Q: What does PBEsol give for gold at the cadmium position (AuCd) (next to 1 S and 3 Se) in Cd2Zn2S3Se (space group #156) (site fraction 1/8) (remark: doubtful: the moment doesn't fit the electron count, so bands are partly filled on this k-mesh)?
A: The calculated widest gap near the Fermi level is 0.423 eV and the calculated gap between filled and empty levels is 0.000 eV.

Task: estimate the PBEsol result for a 2D sheet of Sn4S3O (remark: doubtful: the cell and its end members may not have kept one structure).
Answer: energy of mixing from SnO and SnS as such sheets 55.39 meV/atom

Task: estimate the PBE0@PBE result for the (110) surface of zinc-blende GaAs (space group F-43m) (4.1 Å film).
Answer: electron affinity 3.14 eV
As measured, it has an electron affinity of 4.07 eV (single crystal, (110) face, photoelectric threshold minus gap).

Q: What does PBEsol give for the neutral germanium vacancy (VGe) in Si2GeO6 (space group #5) (periodic cell with 36 atoms)?
A: The mean outward shift of the defect site's first shell of neighbours is -0.202 Å and the largest shift of a host atom is 0.401 Å.

Q: What does PET-OMat-S (machine-learned potential) give for Ni2CuSn (space group #40)?
A: The volume is 13.3 Å³/atom.
Measurements on Ni2CuSn (Fm-3m) find a volume of 13.05 Å³/atom (diffraction).

Q: What does revPBE+D3(BJ) give for Sn4S6TeSe (space group #6) (remark: doubtful: it includes the strain energy of another functional's geometry)?
A: The energy of mixing from Sn2S3Se and Sn2S3Te in the P21/m structure is 3.327 meV/atom.

Task: estimate the PBEsol result for zinc at the cobalt position (ZnCo) in layered lithium cobalt oxide (space group #166) (site fraction 1/7).
Answer: net spin moment of the cell 0.999 μB and largest spin moment on one atom 0.137 μB

Q: What does PET-MAD-S 1.6+D3(BJ) (machine-learned potential) give for Sn2GeS2Se4 (space group Cm)?
A: The shear modulus (Hill average) is 18.84 GPa, the Young's modulus (Hill average) is 48.57 GPa and the Poisson's ratio (Hill average) is 0.289.